First-principles data

VCsSe2 (C2/c), ferromagnetic; DFT-r2SCAN; net moment 0.3 μB/atom
Li9NTe3 (Pm-3m); DFT-PBEsol; hole mass (harmonic mean over directions) 0.492 m_e; shear modulus (Hill average) 27.75 GPa; Young's modulus (Hill average) 66.53 GPa; elastic constant C11 67.82 GPa; elastic constant C12 21.33 GPa
SnAg2Se3 (Cmc2_1), -3% isotropic strain within the (001) plane; DFT-PBEsol; energy relative to the unstrained cell 10.64 meV/atom; mean in-plane stress, positive in tension -2.012 GPa
Hf4Mo (R-3m); DFT-PBEsol; density of states within about 0.2 eV of the Fermi level 0.876 states/eV per atom
VW3C2N2 (P3m1); DFT-r2SCAN; density of states within about 0.2 eV of the Fermi level 0.259 states/eV per atom
FePd3 (P6_3/mmc); DFT-PBEsol; volume 14 Å³/atom
RhCrF6 (P-31c); DFT-PBEsol; net moment 0.4 μB/atom
In4Ga3As4Sb3 (R3m), at a pressure of 4 GPa; PET-OMat-S+D3(BJ) (machine-learned potential); volume 27 Å³/atom
V4Al5Ti3Zr4 (I4mm), in the Zr4Ti3Mn5V4 lattice; DFT-r2SCAN; density of states within about 0.4 eV of the Fermi level 1.044 states/eV per atom
β-beryllium monoxide, +3% isotropic strain within the (100) plane; DD-RSH-CAM; computed band gap 10.9 eV; vs lab value: unstrained BeO (P63mc): band gap = 10.6 eV
ordered Al0.5Ga0.5NbO4 (Cm); DFT-r2SCAN (remark: doubtful); mean electron mass 1.47 m_e
Mg2PdAl (P4/mmm); DFT-HSE06; density of states within about 0.2 eV of the Fermi level 0.285 states/eV per atom; mean Fermi velocity 11.14 10⁵ m/s
Be3Cd2Se5 (I-4m2); MACE-MPA-0 (machine-learned potential); bulk modulus 61 GPa
Pd6InTe (P4/mmm); DFT-r2SCAN; computed band gap 0.0 eV
monoclinic AgCNS, under +6.75% shear between [100] and [010]; CAM-B3LYP; computed band gap 6.5 eV; vs lab value: AgCNS (C2/c): band gap = 3.4 eV (powder, nanostructure, diffuse reflectance)
Sc5Au3 (P4/mmm); MACE-MPA-0 (machine-learned potential); energy of formation -0.6 eV/atom
Al3Nb4 (P6/mmm); DFT-HSE06; volume 17 Å³/atom
ZnTiO3 (zinc metatitanate) (I4/mcm); vdW-DF-C09; volume 10 Å³/atom
GaPd2Ba (R-3m), -0.5% isotropic strain within the (0001) plane; rev-vdW-DF2; computed band gap 0.0 eV
ordered Cs0.75Na0.25Te (Immm), +1.6% strain applied along the [001] axis; DFT-PBEsol; volume 47 Å³/atom
Zr8OsRu (P-1), -0.8% uniaxial strain along [001]; DFT-r2SCAN; lattice constant a 5.848 Å; lattice constant b 5.848 Å; lattice constant c 6.569 Å; density 8.192 g/cm³; mean distance to the nearest neighbour 2.821 Å; shortest distance from Os to its first shell of neighbours 2.818 Å
AlVCu2O4 (P-3m1); PBEsol+SOC; computed band gap 0.0 eV
K3AsP2 (C2/c); MACE-MPA-0+D3(BJ) (machine-learned potential) (remark: without LO-TO splitting); top optical phonon 384 cm-1
NiPdPtFe5 (Amm2); DFT-PBEsol; longest distance from Pt to its first shell of neighbours 2.610 Å